Computed values

With r2SCAN meta-GGA, we obtain for MnCoNiGa (space group F4̄3m) a density of 8.51 g/cm3, a decomposition energy ΔEd (compound minus competing phases) of -63 meV atom⁻¹, an atomization energy per atom of 4.23 eV per atom and a DOS at the Fermi level of 0.24 per eV per atom.
Calculations on GeI₃ (space group R3̄) with r2SCAN+rVV10 yield a total magnetic moment per atom of 0.00 μB/atom.
Calculations on Ta₃Os₅ (space group Cmmm) with DFT (PBE) yield a total magnetic moment per atom of 0.00 μB/atom.
Calculations on CoI2 (space group I-42d) with r2SCAN+U+rVV10 yield a density of 4.81 g/cm3 and a decomposition energy ΔEd (compound minus competing phases) of -201 meV atom⁻¹. In the lab, CoI2 (P-3m1) shows a density of 5.68 g/cm³ (288 to 298 K).
With r2SCAN meta-GGA, we obtain for Pd₂AgGa (space group P4/mmm) a density of 10.66 g/cm3, an atomization energy per atom of 3.93 eV per atom and a DOS at the Fermi level of 0.284 per eV per atom.
With r2SCAN+rVV10, we obtain for KFeBr₃ (space group Pnma) a ΔEf of -1.24 eV per atom.
Calculations on YOs2P2 (space group I4/mmm) with DFT (PBE) yield a volume of 16.0 Å³/atom.
Calculations on Sr2Mn2PdSb4 (space group P4mm) with r2SCAN meta-GGA yield a density of 6.19 g/cm3, an atomization energy per atom of 3.44 eV per atom and a DOS at the Fermi level of 0.34 per eV per atom.
Calculations on Na₂Li₂Si₃O₈ (space group I4̄) with DD-r2SCANH yield an offset of the lowest direct gap above the band gap computed with DD-r²SCANH of 0.00 eV.
With DFT (PBE), we obtain for Si₃B₇C₃P₇ (space group R3m) a compression modulus of 175 GPa.
With r2SCAN meta-GGA, we obtain for B2 thallium(I) bromide a total magnetic moment per atom of 0.00 μB/atom.
With r2SCAN meta-GGA, we obtain for ZrCrSi (space group Pnma) a compression modulus of 126 GPa.
With DFT (PBE), we obtain for B₁₃C₂ (space group R3̄m) a ΔEf of -0.07 eV per atom.
With r2SCAN+rVV10, we obtain for ordered PdBr₀.₄Cl₁.₆ (space group P1̄) a density of 4.78 g/cm3, a decomposition energy ΔEd (compound minus competing phases) of 9 meV atom⁻¹ and an atomization energy per atom of 3.02 eV per atom.
With r2SCAN meta-GGA, we obtain for lithium cyanide (LiCN) (space group P6₃mc) a density of 1.28 g/cm3 and an atomization energy per atom of 4.98 eV per atom. As measured, LiCN (Pnma) has a density of 1.075 g/cm³ (298 K).
With r2SCAN+U, with Yb³⁺ and U = 5 eV, we obtain for Ba2YbReO6 (space group Fm-3m) (U: 5, valence: 3) a r2SCAN+U energy of the highest occupied 4f state of -5.2 eV and a r2SCAN+U energy of the lowest unoccupied 4f state of 0.5 eV.
With r2SCAN meta-GGA, we obtain for LiScF4 (space group I41/a) a density of 3.42 g/cm3, a decomposition energy ΔEd (compound minus competing phases) of -9 meV atom⁻¹ and an atomization energy per atom of 5.42 eV per atom.
Calculations on RbK₃Ni₂C₄ (space group P3̄m1) with r2SCAN+rVV10 yield a G of 17 GPa and an elastic modulus (E) of 46 GPa.
With HSE06, on r2SCAN's cells, we obtain for AgZnF₃ (space group Pm3̄m) a rate of change of the HSE06 band gap with pressure of -19.0 meV per GPa.
With DFT (PBE), we obtain for KB₂H₇ (space group Imm2) a total magnetic moment per atom of 0.00 μB/atom.
Calculations on VOCl (space group Pmmn) with DFT (PBE) yield a ΔEf of -1.81 eV per atom. Experimentally, it has a formation enthalpy of -609 kJ/mol, or -2.1 eV/atom (orthorhombic).
With DFT (PBE), we obtain for CaPdPb (space group P-62m) a volume of 24.0 Å³/atom. As measured, CaPdPb (P-62m) has a volume of 23.00 Å³/atom (diffraction).
Calculations on Ca3MnN3 (space group Cmcm) with r2SCAN meta-GGA yield a volume of 15.2 Å³/atom.
With r2SCAN+U, we obtain for LiMnVO5 (space group P-1) a ΔEf of -2.16 eV per atom.
Calculations on HgTlSi₅As₃ (space group R3m) with r2SCAN+rVV10 yield a smallest principal value of the conduction-band effective mass tensor of 0.40 mₑ, a maximum directional electron effective mass of 0.95 mₑ, an electron DOS mass of 0.77 mₑ, an energy separation to the next conduction band at the CBM of 0.00 eV, a smallest splitting between the lowest and next conduction bands near the conduction band minimum of 0.00 eV and an energy of the lowest opposite-spin conduction state above the conduction band minimum of 0.00 eV.
With r2SCAN meta-GGA, we obtain for ordered ThSe₀.₅S₁.₅ (space group Pmc2₁) (species: S, start: crystal) (remark: the crystal is unstable) an energy to release solid elemental sulfur of 2.34 eV per S atom.
Calculations on RbAuSe₂ (space group Pmmm) with HSEsol yield a calculated smallest direct band-gap energy Eg,dir of 1.51 eV, a calculated band gap with SOC of 0.55 eV, a density of 5.84 g/cm3 and a decomposition energy ΔEd (compound minus competing phases) of 36 meV atom⁻¹.
Calculations on Y₃Pt₄Si₄ (space group P4̄m2) with r2SCAN meta-GGA yield a density of 9.38 g/cm3, a decomposition energy ΔEd (compound minus competing phases) of 36 meV atom⁻¹, an atomization energy per atom of 6.09 eV per atom and a DOS at the Fermi level of 0.64 per eV per atom.
With DFT (PBE), we obtain for Y₃MgH₅ (space group P4/nmm) a ΔEf of -0.60 eV per atom.
Calculations on Rb₂CoO₃ (space group C2/m) with r2SCAN+rVV10 yield a ΔEf of -1.48 eV per atom.
Calculations on HgIn2SeS3 (space group Imm2) with r2SCAN+rVV10 yield a volume of 23.9 Å³/atom.
Calculations on Ca2PdN2 (space group Cmc21) with HSEsol yield a volume of 13.8 Å³/atom.